Computed values

| Crystal | Symmetry | System | Functional | Remark | Result | experiment |
|---|---|---|---|---|---|---|
| barium hafnium zirconium oxide (Ba2HfZrO6) | P4/mmm, no. 123 | neutral missing O atom (next to 2 Hf), pure-element reservoirs, 30-atom supercell | SevenNet-l3i5 (machine-learned potential) | - | energy of formation 7.0 eV | - |
| Al5GaN6 | P31m | - | PBEsol | - | V/N 11 Å3/atom | - |
| wurtzite GaAs(11-20) | P63mc, no. 186 | 4.1 Å thick film | PBE | - | electron affinity (EA) 3.7 eV | GaAs (F-43m): electron affinity = 4.07 eV (p-type) |
| Al2PAs(11-20) | R3m, no. 160 | 6.0 Å thick film | PBE | - | electron affinity (EA) 5.1 eV | - |
| In3GaP4 | Cm | (010) surface, 8.2 Å film | r²SCAN | - | surface formation energy 0.7 J m⁻² | - |
| GeS | R3m | (11-20) surface, 7.5 Å film | PBE | - | calculated lowest direct bandgap 1.296 eV | bulk GeS (Pnma): smallest direct gap = 1.6 eV (single crystal, room-temperature absorption) |
| α-HGaO2(010) | - | 7.4 Å thick film | PBE | - | electron affinity (EA) 4.0 eV | - |
| strontium barium hydride (SrBaH4) | P4/mmm, no. 123 | (101) facet, 3.5 Å thick film | PBE | - | electron affinity (EA) 1.9 eV | - |
| GeSSe | P3m1, no. 156 | neutral S self-interstitial, periodic cell with 24 atoms | LDA | doubtful | electronic DOS in a window of about ±0.4 eV centered on the Fermi energy 0.249 states/eV per atom | - |
| LiHS | Pmc21 | Sb substituting for S (site 1 of 2), 1 in 8 | PBEsol | - | calculated largest eigenvalue gap in the neighborhood of the Fermi level 1.786 eV; calculated occupied-unoccupied gap 0.209 eV | - |
| K2BiAsSnS6 | P3, no. 143 | - | LDA | - | mean electronic dielectric constant ε∞ 7.191; static refractive index n(0) averaged over directions 2.682 | - |
| rutile HfO2 | P42/mnm | (110) surface, 6.9 Å film | r2SCAN+rVV10 | - | electron affinity (EA) 3.3 eV | HfO2 (phase not stated): electron affinity = 2.5 eV |